{"compound": "hexagonal CdTe", "system": "-1.6% isotropic strain within the (101̄0) plane", "method": "B3LYP", "calculated lowest direct band-gap energy E_dir [eV]": 1.689, "observed": "CdTe (P63mc): band gap = 1.47 eV (film, UV-Vis absorption)"}
{"compound": "Hf4Se3Te5", "system": "sheet, +0.75% biaxial strain in its plane", "method": "GGA-PBEsol", "electron work function [eV]": 4.78}
{"compound": "Ag2HgGeSe2Te2", "space_group": "P1", "system": "P1 order with 50% unlike pairs", "method": "GGA-PBEsol", "cell volume per atom [Å³ per atom]": 28.9}
{"compound": "Cd3Zn3S2Se4", "space_group": "P3m1", "method": "SevenNet-0 (machine-learned potential)", "minimum optical phonon frequency ω_min at the Γ point (imaginary modes negative) [cm-1]": 22.85}
{"compound": "AlGaIn6N6P2", "space_group": "Cm", "method": "r²SCAN", "mean P-site bond distance (CN = 4) [Å]": 2.425}
{"compound": "hafnon (HfSiO₄)", "system": "uniaxial strain ε = +1% along [001]", "method": "GAM", "cell volume per atom [Å³ per atom]": 11.0, "observed": "unstrained HfSiO4 (I41/amd): volume = 10.73 Å³/atom (diffraction)"}
{"compound": "Ni₆AlSe₂ (nickel aluminum selenide)", "space_group": "I4mm", "method": "PET-OMat-S (machine-learned potential)", "cell volume per atom [Å³ per atom]": 13.3}
{"compound": "TaNb₃N₄ (tantalum niobium nitride)", "space_group": "P2₁/m", "system": "at 6 gigapascals", "method": "SevenNet-l3i5 (machine-learned potential)", "cell volume per atom [Å³ per atom]": 10.9}
{"compound": "Cr-Ru-Mg-Zn compound CrRu₂MgZn", "space_group": "Pmmn", "system": "+2.25% isotropic strain within the (100) plane", "method": "r²SCAN", "longest Cr bond length in the first coordination shell [Å]": 3.158, "ε_zz (z normal to the (100) plane) [%]": -1.807}
{"compound": "Zr₂PdS₆ (zirconium palladium sulfide)", "space_group": "P1̄", "method": "SCAN0", "calculated lowest direct band-gap energy E_dir [eV]": 2.601}
{"compound": "Sn₂PbCdS₄ (tin lead cadmium sulfide)", "space_group": "Cmmm", "method": "r²SCAN", "K_0 [GPa]": 63}
{"compound": "Ti-Cu compound Ti₃Cu₅", "space_group": "Cmmm", "method": "MACE-MPA-0 (machine-learned potential)", "minimum optical phonon frequency ω_min at the Γ point (imaginary modes negative) [cm-1]": -69.34}